First-principles data

## monoclinic Ti2SiO6 [No. 5]
evGW0@PBEsol results
calculated energy band gap: 7.32 eV

## tetragonal silver indium selenide, +0.5% (110) biaxial strain
DFT-r2SCAN results
calculated energy band gap: 0.39 eV
measured: unstrained AgInSe2 (chalcopyrite, I-42d): band gap = 1.24 eV

## Mg2SSe [I-42d]
HSEsol results
calculated energy band gap: 3.82 eV

## orthorhombic Ga3Al3P4As2 [No. 25]
DFT-PBEsol results
calculated energy band gap: 1.26 eV

## cubic SrCaPtAu intermetallic [No. 216]
DFT-HSE06 results
calculated energy band gap: 0.00 eV

## triclinic In2GaAlSb3As [No. 1], +2% (001) biaxial strain
PBEsol0 results
calculated energy band gap: 1.33 eV

## 1T-palladium diselenide, at p = 20 GPa
DFT-HSE06 results
calculated energy band gap: 0.00 eV
measured: PdSe2 (distorted pyrite-type orthorhombic, Pbca) at ambient pressure: band gap = 0.4 eV

## tetragonal titanium zirconium germanide TiZrGe [No. 139]
DFT-r2SCAN results
calculated energy band gap: 0.00 eV

## NaAgPbCdCl6 [R3]
PBEsol+D3(BJ) results
calculated energy band gap: 2.88 eV

## tetragonal TaTiNbAu intermetallic [No. 99]
AM05 results
calculated energy band gap: 0.00 eV

## cubic nickel zinc carbide Ni3ZnC [No. 221]
SCAN results
calculated energy band gap: 0.00 eV

## orthorhombic magnesium niobium oxide Mg2NbO3 [No. 71], lattice parameters set to Mg2VO3 values
optB88-vdW results
calculated energy band gap: 0.00 eV

## orthorhombic silver gallium germanide AgGa2Ge5 [No. 69]
DFT-HSE06 results
remark: doubtful: it relaxed to a cell whose proportions differ from the given one's by over 8%
calculated energy band gap: 0.00 eV

## monoclinic ThSe2Cl2 [No. 12]
HSE06+D3(BJ) results
calculated energy band gap: 1.78 eV

## rhombohedral Al4C3 [R-3m], -1% uniaxial strain along [1-100]
DSH results
calculated energy band gap: 2.21 eV
measured: unstrained Al4C3 (R-3m): band gap = 2.3 eV (single crystal, optical absorption)

## PtSSe [C2/m]
DFT (LDA) results
calculated energy band gap: 0.57 eV

## W2Mo [Cmcm]
DFT-HSE06 results
calculated energy band gap: 0.00 eV

## tetragonal Ti3Al5 intermetallic [No. 123]
DFT-HSE06 results
calculated energy band gap: 0.00 eV

## tetragonal Fe2CuAl3 intermetallic [No. 123]
DFT-HSE06 results
calculated energy band gap: 0.00 eV

## cubic LaPt4Pd intermetallic [No. 216]
DFT-HSE06 results
calculated energy band gap: 0.00 eV

## Eu2Cu2In [Immm]
HSE12s results
calculated energy band gap: 0.00 eV

## rhombohedral PbSnSSe [No. 160]
DFT-HSE06 results
calculated energy band gap: 0.27 eV

## tetragonal Ga2SiTe [No. 122]
DFT-HSE06 results
calculated energy band gap: 1.44 eV

## monoclinic barium strontium zirconium sulfide BaSrZrS4 [No. 11]
EV93 results
calculated energy band gap: 2.81 eV

## orthorhombic strontium cadmium oxide SrCd2O3 [No. 71]
DFT-HSE06 results
calculated energy band gap: 1.33 eV

## orthorhombic tantalum tungsten rhenium phosphide TaWRe2P4 [No. 42]
r²SCAN+SOC results
calculated energy band gap: 0.00 eV

## orthorhombic potassium aluminum phosphide K3AlP2 [No. 72], +2.4% (001) biaxial strain
DFT-HSE06 results
calculated energy band gap: 1.41 eV

## CsN2 [I4/mmm]
DFT-HSE06 results
calculated energy band gap: 0.00 eV

## Zn5SSe3Te [R3m]
DFT-HSE06 results
calculated energy band gap: 1.35 eV

## cubic TiMnCoSn intermetallic [No. 216], -1.5% (001) biaxial strain
HISS results
calculated energy band gap: 1.19 eV

## SrOBr [C2/m], on the lattice of CaOBr
HSE06+D3 results
calculated energy band gap: 5.03 eV

## rhombohedral MgSc2GeO6 [No. 148]
evGW@r²SCAN results
calculated energy band gap: 8.20 eV